Computed values

With r2SCAN, we obtain for Bi2ClF5 (Immm) an energy of formation of -2.35 eV per atom. Calculations on MgCdSiSe₄ (I4̄) with G0W0 with the Wannier-Mott model (from r2SCAN) yield an energy of the lowest direct exciton by G0W0 and the Bethe-Salpeter equation of 3.39 eV. Calculations on TlZr₃N₂ (P6₃/mmc) with r2SCAN+rVV10 yield a volume of 15.6 Å³ per atom. With VASP (PBE-D3), we obtain for AlPO₄ with the CAN topology at 293 K and 3.4 bar (unary CF₄ adsorption) a barrier through the crystal of 0.175 RT and a log10 of the Henry constant in mmol/(g bar) of 1.07. With VASP (PBE), we obtain for Cu on the Rh(100) seed (0.03 ML/s deposition at 400 K) a terrace barrier of 0.561 eV, a log10 of the islands per cm² of 11.96, a seed left bare at 1 ML of 8.87 % and an atoms swapped into the seed of 0.0 %. With r2SCAN+D4, we obtain for CuKrBr (P4/nmm) a net moment of 0.00 μB per atom. Calculations on La₂Au(100) (Pnma) with PBE yield a surface energy of 0.85 J/m². With r2SCAN, we obtain for Gd₅Ni₃ (P1̄) a density of 8.51 g/cm³, an energy above competing phases of 36 meV/atom, a cohesive energy of 4.46 eV/atom and a states at Fermi level of 0.70 per eV per atom. Calculations on ZnB2O4 (Pc) with r2SCAN yield a calculated least direct gap of 5.69 eV. Calculations on LaNiGa₂(131) (Cmcm) with RPBE yield an adsorption energy of whole N2 in RPBE of -0.36 eV. Calculations on δ-niobium mononitride with r2SCAN yield a volume of 10.7 Å³ per atom. Measurements on it find a volume of 10.50 Å³/atom (diffraction). With PBE, we obtain for CsCl-type YTl(210) a surface energy of 0.90 J/m². Calculations on ZnPtV₂O₈ (Pmma) with r2SCAN yield a net moment of 0.00 μB per atom. Calculations on ScInF6 (R-3) with r2SCAN+rVV10 yield a density-of-states mass of the electrons of 0.69 mₑ, an electron mass in the lightest direction of 0.67 mₑ, an electron mass in the heaviest direction of 0.72 mₑ, an electrons' distance to the next band at their edge of 1.14 eV, a density-of-states mass of the holes of 22.38 mₑ and a hole mass in the lightest direction of 9.48 mₑ. With r2SCAN, we obtain for hydrogen in an interstitial position (Hᵢ) in EuCu₄As₂ (R3̄m) a binding energy of one added H atom of -0.35 eV, a volume that one added H atom takes up of 3.6 Å³ and a change of the cell's net moment with one H atom added of -0.23 μB. With vdW-DF-cx, we obtain for CaGeCl4 (C2) an energy of formation of -1.74 eV per atom.